Computed values

PET-OMat-S (machine-learned potential) gives rhombohedral ordered Cd0.2Hg0.6Zn0.2Te in R3m a lowest zone-center optical phonon frequency (negative if imaginary) of 18.64 cm⁻¹, a Tr(κL)/3 at 300 K of 1.184 W/m-K, a lattice thermal conductivity perpendicular to the c axis at 300 K of 1.284 W/m-K and an average lattice thermal conductivity of the isotopically pure crystal at 300 K of 1.189 W/m-K.

PBEsol predicts that tetragonal HfNb2Pt in P4_2/mmc has an average volume per atom of 17.6 Å3/atom.

GFN1-xTB (tight binding) predicts that tetragonal AlB4N5 in I-4 (remark: without LO-TO splitting) has a top zone-centre optical mode of 936 cm⁻¹.

optPBE-vdW predicts that tetragonal ScZrN2 in P4/mmm (-1.5% strain along the [110] axis, no transverse cell relaxation) has a DOS near EF (about ±0.2 eV) of 0.227 states/eV per atom, an average Fermi velocity of 8.544 10⁵ m/s, an E_strain of 4.333 meV atom⁻¹ and a tension-positive uniaxial stress of -7.716 GPa.

HSE06 gives tetragonal Ti4Zn in I4/mmm (remark: doubtful: it relaxed to a cell whose proportions differ from the given one's by over 8%) a calculated bandgap of 0.00 eV.

PBEsol gives monoclinic ordered Cs0.5Rb2.5AuBr2 in C2/m an average volume per atom of 41.3 Å3/atom.

PET-OMAD-S (machine-learned potential) predicts that tetragonal CaMgPt2Al in I-4m2 has a heat of formation of -0.85 eV/atom.

PET-OMAD-S (machine-learned potential) gives tetragonal ordered Ba0.25Sr0.75NiSi in I4mm ((100) in-plane biaxial strain of +2.25%) (remark: without LO-TO splitting) a top zone-centre optical mode of 358 cm⁻¹.

HSEsol+SOC predicts that tetragonal AgY2 in P4/mmm has a DOS near EF (about ±0.2 eV) of 0.860 states/eV per atom.

LDA+SOC predicts that cubic Fr2KYI6 in Fm-3m has a hole effective mass (harmonic mean over directions) of 1.007 m₀, a polycrystalline shear modulus in the Voigt-Reuss-Hill approximation of 4.20 GPa, an E_VRH of 11.58 GPa, an elastic stiffness c11 of 39.37 GPa and an elastic stiffness c12 of 4.46 GPa.

PBEsol predicts that tetragonal Ba2LiCu in P4/mmm has a calculated bandgap of 0.00 eV.

r2SCAN gives triclinic MgCd3Hg2Se2Te4 in P1 a calculated bandgap of 0.74 eV.

LDA predicts that rhombohedral MgSnBr6 in R-3 ((0001) in-plane biaxial strain of +1.5%) has an E_strain of 1.460 meV atom⁻¹ and an average in-plane normal stress (+ tensile, − compressive) of 0.640 GPa.

HSE06 predicts that orthorhombic Ag2HgSnS2Te2 in Fmm2 has a conduction-band effective mass of 0.08 m₀.

EV93 predicts that In5N2PAs2 in R3m (+0.8% biaxial strain in the (0001) plane) has a DOS near EF (about ±0.2 eV) of 0.078 states/eV per atom.

r2SCAN predicts that tetragonal BeGeN2 in I-42d has an average volume per atom of 9.2 Å3/atom.

rev-vdW-DF2 predicts that 2H-SnS2 in P-3m1 (remark: doubtful: two programs disagree under rev-vdW-DF2) has a c-axis phonon thermal conductivity κph at T = 300 K of 2.148 W/m-K. Experimentally, SnS2 (P-3m1) has a thermal conductivity of 3.45 W/(m K) (nanostructure, 16 nm, in the basal plane, 295 K, microfabricated thermoelectric measurement platform).

mTASK gives monoclinic BaCaGeS4 in P2_1/m a hole effective mass (harmonic mean over directions) of 0.880 m₀.

PBEsol on HSE06 bands + spin-orbit coupling predicts that rhombohedral BeZnSe2 in R3m (under uniaxial strain of +2% in the [0001] direction) has an isotropic average of the electron mobility at T = 300 K of 324.1 cm²/Vs, a longitudinal electron mobility (parallel to stress, 300 K) of 368.3 cm²/Vs, a mean electron mobility transverse to the applied stress at 300 K of 302.0 cm²/Vs, a directionally averaged hole mobility at 300 K of 122.4 cm²/Vs, a 300 K mobility of holes in the loading direction of 46.59 cm²/Vs and an average μh normal to the stress axis at 300 K of 160.3 cm²/Vs.

HSE06 predicts that monoclinic Mg6SSe5 in C2/m has a calculated smallest direct gap of 2.889 eV.

PBEsol predicts that defect chalcopyrite HgGa2S4 in I-4 has an average volume per atom of 22.2 Å3/atom. Experiment gives it a volume of 22.21 Å³/atom (diffraction).

PET-MAD-S 1.6 (machine-learned potential) gives Ta5MoN6 in Imm2 a polycrystalline shear modulus in the Voigt-Reuss-Hill approximation of 176.2 GPa, an E_VRH of 439.5 GPa, a Poisson's ratio from the Hill-averaged bulk and shear moduli of 0.247, a polycrystalline longitudinal sound velocity of 6.284 km s⁻¹, an aggregate shear-wave velocity VS of 3.643 km s⁻¹ and a Debye characteristic temperature from elastic data of 536.3 K.

EAM (force field) predicts that L10 AuCu in P4/mmm (under uniaxial strain of -1% in the [100] direction) has an E_strain of 0.643 meV atom⁻¹ and a tension-positive uniaxial stress of -1.474 GPa.

PET-OMAD-S (machine-learned potential) predicts that orthorhombic BaIn2S2Se2 in Cccm (remark: without LO-TO splitting) has a top zone-centre optical mode of 327 cm⁻¹.